DFT results

crystal & space group & case & functional & remark & result & measured \\
\hline
WMo2CrC4 & Cm & - & optB88-vdW & - & density of states within about 0.4 eV of the Fermi energy 0.265 states/eV per atom & - \\
NaBaCdSb & P4/nmm & - & r2SCAN+SOC & - & density of states within about 0.4 eV of the Fermi energy 0.455 states/eV per atom & - \\
NbSi$_5$CGe$_5$ & P3m1 & - & r²SCAN & - & density of states within about 0.4 eV of the Fermi energy 0.367 states/eV per atom & - \\
HfTa$_2$Pt$_2$S$_{10}$ & C2/m & biaxial ε$_∥$ = +1.5%, (001) plane & rev-vdW-DF2 & - & density of states within about 0.4 eV of the Fermi energy 0.301 states/eV per atom; strain energy per atom 2.239 meV per atom; mean in-plane stress σ$_∥$ (positive = tensile) 1.243 GPa & - \\
Y$_2$Cu$_4$Bi$_5$ & I4/mmm & - & HSE06 & - & density of states within about 0.4 eV of the Fermi energy 0.286 states/eV per atom & - \\
FeCo2Rh & Pnma & - & BLYP & - & density of states within about 0.4 eV of the Fermi energy 1.569 states/eV per atom; spin polarization near E$_F$ -0.92 %; largest atomic spin magnetic moment 2.434 μB & - \\
Ca3Sc2ZrO9 & P-3m1 & - & r²SCAN & - & density of states within about 0.4 eV of the Fermi energy 0.720 states/eV per atom & - \\
U2RhIn8 & P4/mmm & - & HISS & not the ground state & density of states within about 0.4 eV of the Fermi energy 0.290 states/eV per atom; spin polarization near E$_F$ -7.41 %; largest atomic spin magnetic moment 2.666 μB & ordered moment 1.7 μB (single crystal, for U, single-crystal neutron diffraction) \\
CdMnGe & P4/nmm & on the lattice of CdMnSi & HSE06 & - & density of states within about 0.4 eV of the Fermi energy 0.246 states/eV per atom & - \\
MnIrPt6 & I4/mmm & +2.4% biaxial strain in the (001) plane, other dimensions held & HSE06 & - & density of states within about 0.4 eV of the Fermi energy 0.679 states/eV per atom; spin polarization near E$_F$ -3.59 %; largest atomic spin magnetic moment 4.551 μB & - \\
Mn3Al2B2 & Cmmm & spins ferromagnetic & HISS & - & density of states within about 0.4 eV of the Fermi energy 0.210 states/eV per atom; spin polarization near E$_F$ -28.72 %; largest atomic spin magnetic moment 3.393 μB & - \\
In$_3$Y$_3$RhCuZn & P$\bar{6}$2c & - & PBEsol & - & density of states within about 0.4 eV of the Fermi energy 0.579 states/eV per atom & - \\
Mn13Fe3 & Amm2 & +2.4% biaxial strain in the (100) plane & HSE06 & doubtful: the run may have ended in a false, metastable or unconverged electronic or spin state & density of states within about 0.4 eV of the Fermi energy 0.351 states/eV per atom; spin polarization near E$_F$ -36.66 %; largest atomic spin magnetic moment 3.575 μB & - \\
PtNi$_4$ & I4/mmm & FM state & LDA (VWN) & - & density of states within about 0.4 eV of the Fermi energy 1.641 states/eV per atom; spin polarization near E$_F$ -48.60 %; largest atomic spin magnetic moment 0.653 μB & - \\
ScAl$_2$B$_5$N$_8$ & P3m1 & - & r2SCAN+D3(BJ)-ATM & - & density of states within about 0.4 eV of the Fermi energy 0.088 states/eV per atom & - \\
YZrTiNi9 & R3m & - & r2SCAN+SOC & - & density of states within about 0.4 eV of the Fermi energy 1.028 states/eV per atom & - \\
ScNb3Co8 & R3m & on the lattice of ScZr3Co8 & r²SCAN & - & density of states within about 0.4 eV of the Fermi energy 1.012 states/eV per atom; spin polarization near E$_F$ -12.94 %; largest atomic spin magnetic moment 1.651 μB & - \\
Cu2CdSnSeTe3 & Cm & - & vdW-DF2 & - & density of states within about 0.4 eV of the Fermi energy 0.153 states/eV per atom & - \\
Ge$_5$Se$_6$ & R$\bar{3}$m & - & rev-vdW-DF2 & - & density of states within about 0.4 eV of the Fermi energy 0.445 states/eV per atom & - \\
RuRh2In3 & I4/mmm & +2.25% biaxial strain in the (001) plane & WC+SOC & - & density of states within about 0.4 eV of the Fermi energy 0.396 states/eV per atom & - \\
Pt$_4$Ag$_2$InGa & P4/mmm & biaxial ε$_∥$ = -1%, (001) plane & PBEsol & - & density of states within about 0.4 eV of the Fermi energy 0.285 states/eV per atom; strain energy per atom 2.025 meV per atom; mean in-plane stress σ$_∥$ (positive = tensile) -1.827 GPa & - \\
Zn$_2$V$_3$MnO$_8$ & R$\bar{3}$m & - & PBEsol & - & density of states within about 0.4 eV of the Fermi energy 0.603 states/eV per atom; spin polarization near E$_F$ 65.59 %; largest atomic spin magnetic moment 3.762 μB & - \\
LiAu$_2$F$_4$ & Fd$\bar{3}$m & - & r²SCAN & - & density of states within about 0.4 eV of the Fermi energy 1.369 states/eV per atom & - \\
CrWN$_2$ & Cm & - & r²SCAN & - & density of states within about 0.4 eV of the Fermi energy 0.362 states/eV per atom; largest atomic spin magnetic moment 2.743 μB & - \\